Simulation summary

TaMoIrPt (space group Pmmm); optB88-vdW; electronic DOS in a window of about ±0.2 eV centered on the Fermi energy: 0.537 states/eV per atom; ⟨vF⟩: 6.074 10⁵ m/s
TiNbC2 (space group R3m); HSE12s+SOC; electronic DOS in a window of about ±0.2 eV centered on the Fermi energy: 0.385 states/eV per atom; ⟨vF⟩: 4.001 10⁵ m/s
rhombohedral SrAg4P2 (space group R-3m); r2SCAN+D3(BJ); electronic DOS in a window of about ±0.2 eV centered on the Fermi energy: 0.075 states/eV per atom
tetragonal Mo3Sn (space group P4/mmm), constrained to the Ta3Sn lattice; N12; electronic DOS in a window of about ±0.2 eV centered on the Fermi energy: 1.206 states/eV per atom; ⟨vF⟩: 3.097 10⁵ m/s
NbWSiC3 (space group P3m1); DFT-LDA; electronic DOS in a window of about ±0.2 eV centered on the Fermi energy: 0.429 states/eV per atom
orthorhombic Ca2ScO3 (space group Immm); r²SCAN; electronic DOS in a window of about ±0.2 eV centered on the Fermi energy: 0.277 states/eV per atom; Drude ħω_p (rms average over x, y and z): 4.227 eV; (ρλ)_avg over directions: 15.73 10⁻¹⁶ Ω m²
cubic FeSi (space group Pm-3m), +2% equibiaxial strain in (110); r²SCAN (remark: doubtful: the average over energy may be far from the value at the Fermi level itself, and can even change the other way); electronic DOS in a window of about ±0.2 eV centered on the Fermi energy: 0.310 states/eV per atom
monoclinic NiBi2 (space group C2/m), at 0.5 GPa; GGA-PBEsol; electronic DOS in a window of about ±0.2 eV centered on the Fermi energy: 0.449 states/eV per atom
monoclinic TiNbS3Se (space group Cm); optB86b-vdW; electronic DOS in a window of about ±0.2 eV centered on the Fermi energy: 0.471 states/eV per atom
orthorhombic W2AlNi (space group Pmm2); optB86b-vdW; electronic DOS in a window of about ±0.2 eV centered on the Fermi energy: 0.904 states/eV per atom; ⟨vF⟩: 2.656 10⁵ m/s
tetragonal ZrTi2Ru3 (space group P4/mmm); revTPSS; electronic DOS in a window of about ±0.2 eV centered on the Fermi energy: 0.264 states/eV per atom
orthorhombic TaVC2 (space group Pmmn); GGA-PBEsol; electronic DOS in a window of about ±0.2 eV centered on the Fermi energy: 0.454 states/eV per atom; G_VRH: 214.9 GPa; VRH-averaged elastic modulus E: 528.5 GPa; Poisson's ratio (Voigt–Reuss–Hill average): 0.229; longitudinal sound velocity vl (polycrystalline): 7.567 km s⁻¹; isotropic aggregate VS: 4.484 km s⁻¹
tetragonal Pt5Au (space group P4/mmm), at 10 GPa; DFT-LDA; electronic DOS in a window of about ±0.2 eV centered on the Fermi energy: 1.405 states/eV per atom
trigonal YAl2Ge2 (space group P-3m1); r²SCAN; electronic DOS in a window of about ±0.2 eV centered on the Fermi energy: 0.299 states/eV per atom
monoclinic GaBiS2 (space group P2/c); MS-B86bl; electronic DOS in a window of about ±0.2 eV centered on the Fermi energy: 0.119 states/eV per atom
MAX-phase Zr2InN; HSE12; electronic DOS in a window of about ±0.2 eV centered on the Fermi energy: 0.308 states/eV per atom
tetragonal TiRhAl2 (space group P4mm), constrained to the TiAgAl2 lattice; OFR2; electronic DOS in a window of about ±0.2 eV centered on the Fermi energy: 0.662 states/eV per atom; ⟨vF⟩: 2.890 10⁵ m/s
antiperovskite Co4N, -1.5% equibiaxial strain in (111); r2SCAN+rVV10; electronic DOS in a window of about ±0.2 eV centered on the Fermi energy: 0.829 states/eV per atom; spin polarization near the Fermi level: -75.32 %; largest single-site spin moment (m_max): 2.101 Bohr magnetons; elastic strain energy: 2.574 meV/atom; average of the two in-plane principal stresses (tension taken as positive): -4.373 GPa [experiment: Co4N (Pm-3m): ordered moment 1.75 μB (film, for Co, 17 K, polarised neutron reflectivity at 0.5 T)]
Sn7C (space group Pmm2); GGA-PBEsol; electronic DOS in a window of about ±0.2 eV centered on the Fermi energy: 0.222 states/eV per atom
RhCu5 (space group Cmmm), +3.6% shear strain between [100] and [001]; GGA-PBEsol; electronic DOS in a window of about ±0.2 eV centered on the Fermi energy: 0.482 states/eV per atom; elastic strain energy: 4.443 meV/atom; shear component of the stress tensor: 3.292 GPa
orthorhombic Ir2PtZn4 (space group Cmmm); GGA-PBEsol; electronic DOS in a window of about ±0.2 eV centered on the Fermi energy: 0.431 states/eV per atom; G_VRH: 67.89 GPa; VRH-averaged elastic modulus E: 181.3 GPa; Poisson's ratio (Voigt–Reuss–Hill average): 0.335; longitudinal sound velocity vl (polycrystalline): 4.509 km s⁻¹; isotropic aggregate VS: 2.246 km s⁻¹
rhombohedral Ga2Se2Te (space group R-3m), -0.5% equibiaxial strain in (0001); MGGAC; electronic DOS in a window of about ±0.2 eV centered on the Fermi energy: 0.221 states/eV per atom
D022 VNi3 (space group I4/mmm), -0.8% uniaxial strain along [001]; r2SCAN-L; electronic DOS in a window of about ±0.2 eV centered on the Fermi energy: 0.663 states/eV per atom; ⟨vF⟩: 2.711 10⁵ m/s; elastic strain energy: 0.414 meV/atom; σ (uniaxial, tension positive): -1.673 GPa
tetragonal MoMnFeAl (space group P4mm), +3.6% biaxial strain parallel to (100), zero out-of-plane strain; GGA-PBEsol; electronic DOS in a window of about ±0.2 eV centered on the Fermi energy: 0.482 states/eV per atom; ⟨vF⟩: 2.303 10⁵ m/s; elastic strain energy: 48.48 meV/atom; average of the two in-plane principal stresses (tension taken as positive): 16.20 GPa
tetragonal Cu2Si (space group P4/nmm); r2SCAN+SOC; electronic DOS in a window of about ±0.2 eV centered on the Fermi energy: 0.312 states/eV per atom
orthorhombic ordered Mo1.5W0.5N (space group Pmm2); GGA-PBEsol; electronic DOS in a window of about ±0.2 eV centered on the Fermi energy: 0.374 states/eV per atom
MgPdAu6 (space group I4/mmm); WC; electronic DOS in a window of about ±0.2 eV centered on the Fermi energy: 0.305 states/eV per atom
trigonal Cd5Cu (space group P-3m1), constrained to the Ag5Cu lattice; optPBE-vdW; electronic DOS in a window of about ±0.2 eV centered on the Fermi energy: 0.269 states/eV per atom
hexagonal ScTi5 (space group P-62m), constrained to the ScHf5 lattice; OFR2; electronic DOS in a window of about ±0.2 eV centered on the Fermi energy: 1.409 states/eV per atom
tetragonal Lu2PdAg (space group P4/mmm), constrained to the Sc2PdAg lattice; WC; electronic DOS in a window of about ±0.2 eV centered on the Fermi energy: 0.641 states/eV per atom; ⟨vF⟩: 5.796 10⁵ m/s
hexagonal ZrAuZn (space group P6_3/mmc); HSE; electronic DOS in a window of about ±0.2 eV centered on the Fermi energy: 0.442 states/eV per atom
tetragonal MoRh (space group P4/mmm); LAK; electronic DOS in a window of about ±0.2 eV centered on the Fermi energy: 0.510 states/eV per atom; ⟨vF⟩: 7.311 10⁵ m/s; energy relative to the Pmma phase: 0.260 meV/atom